Simulation summary

crystal  symmetry  case  theory  remark  result  experimental value
C6Br3F3  C2/c  -  LDA  -  electron effective mass m* 0.85 m0  -
MnRhAs  No. 189  spins up-up-down  PBEsol  -  net spin moment 0.33 μ_B/atom  -
TiAuAl  No. 194  -1.5% biaxial strain in the (10-10) plane  PET-OMat-S (machine-learned potential)  -  E(ε) − E(0) 5.348 meV/atom; average in-plane stress (tensile positive) -3.525 GPa  -
Zn₂CdBe₄STe₆  No. 8  -  PET-MAD-S 1.6 (machine-learned potential)  -  ΔHf -0.56 eV per atom  -
Ta₂TiSiC₄  No. 156  P3m1 order with 30% unlike pairs  MACE-MPA-0 (machine-learned potential)  -  shear modulus (VRH average) 61.12 GPa; Hill Young's modulus EH 164.1 GPa; second-order elastic constant C11 268.1 GPa; second-order elastic constant C12 128.2 GPa; second-order elastic constant C13 124.9 GPa; second-order elastic constant C33 265.8 GPa  -
Co₆CdCu₂Si₃  No. 65  -  PBEsol  -  volume 11.1 Å³/atom  -
NbPd₂Al  No. 194  on the lattice of HfPd2Al  HSE06  -  computed band gap 0.00 eV  -
Rb₂GeClBr₅  No. 107  +1.6% biaxial strain in the (001) plane  PBEsol  -  E(ε) − E(0) 0.778 meV/atom; average in-plane stress (tensile positive) 0.263 GPa  -
CoAg₃Cu₄  No. 25  -  PET-OMat-S (machine-learned potential)  -  bulk modulus B0 115 GPa  -
MgIn₂S₄  No. 186  -  r²SCAN+D3(BJ)  -  a-axis length 3.970 Å; length of lattice vector c 23.91 Å; ρ_calc 3.890 g/cm3; average distance from each atom to its closest neighbor 2.474 Å; shortest Mg–neighbor distance in the first coordination shell 2.366 Å; distance from Mg to its farthest first-shell neighbor 2.604 Å  MgIn2S4 (spinel, Fd-3m): density = 4.132 g/cm³ (X-ray density)
beta-CuCNS  No. 186  -4.5% uniaxial strain along [11-20], other dimensions held  HSE06  -  computed band gap 3.26 eV  unstrained CuCNS (P63mc): band gap = 3.6 eV
Mg₂SnSe₄  No. 227  +0.8% biaxial strain in the (001) plane  MN15  -  computed Eg (direct) 2.010 eV  -
KAuCl₄  No. 14  +0.8% uniaxial strain along [010]  r²SCAN  -  computed band gap 1.65 eV  -
Ta₂Ti₂WRu₃  No. 99  -  r²SCAN  -  volume 15.4 Å³/atom  -
Fe2CoNi8  C2/m  -  BEEF-vdW  -  computed band gap 0.00 eV  -
Cs₅AuO₂Te  No. 123  -  LDA  -  electron effective mass m* 0.53 m0  -
Zr6WSb2  P-62m  -  PET-OMat-S (machine-learned potential)  -  ΔHf -0.40 eV per atom  -
CoFeBi₂O₈  No. 65  +2.25% biaxial strain in the (100) plane, other dimensions held  HSE06  -  computed band gap 0.00 eV  -
AuIn2SnBi  P3m1  -  r²SCAN+rVV10  doubtful: it includes the strain energy of another functional's geometry  ΔHf -0.04 eV per atom  -
WSSe  No. 6  +1.5% uniaxial strain along [001]  rev-vdW-DF2  -  harmonic mean of the directional hole effective masses 0.848 m0; E(ε) − E(0) 0.469 meV/atom; longitudinal stress in uniaxial tension (+) or compression (−) 0.641 GPa  -
CaSmPd2As2  P-3m1  -  PET-OMat-S (machine-learned potential)  -  second-order elastic constant C44 26.59 GPa; VRH Poisson's ratio 0.344; polycrystalline longitudinal elastic wave velocity vl 3.998 km/s; vt (polycrystal) 1.948 km/s; ΘD (elastic) 233.8 K  -
Li2SnBr6  P-31m  -  rev-vdW-DF2  -  ρ_calc 4.175 g/cm3; average distance from each atom to its closest neighbor 2.668 Å; a-axis length 6.672 Å; length of lattice vector c 6.315 Å; mean distance between the tin site and the 6 closest atoms 2.654 Å  -
fluorite-type SnO2  Fm-3m  -  vdW-DF2  -  DOS near EF (about ±0.2 eV) 0.280 states/eV per atom; mean magnitude of the group velocity on the Fermi surface 1.543 10⁵ m/s; shear modulus (VRH average) 45.09 GPa; Hill Young's modulus EH 123.5 GPa; second-order elastic constant C11 406.1 GPa; second-order elastic constant C12 34.52 GPa  SnO2 (P42/mnm): shear modulus = 101.7 GPa, Young's modulus = 262 GPa (single crystal, Voigt-Reuss-Hill average of ultrasonic elastic constants)
Sr6In2O  Fm-3m  +1% uniaxial strain along [111], other dimensions held  HSE06  -  DOS near EF (about ±0.2 eV) 1.010 states/eV per atom; E(ε) − E(0) 0.587 meV/atom; longitudinal stress in uniaxial tension (+) or compression (−) 0.565 GPa  -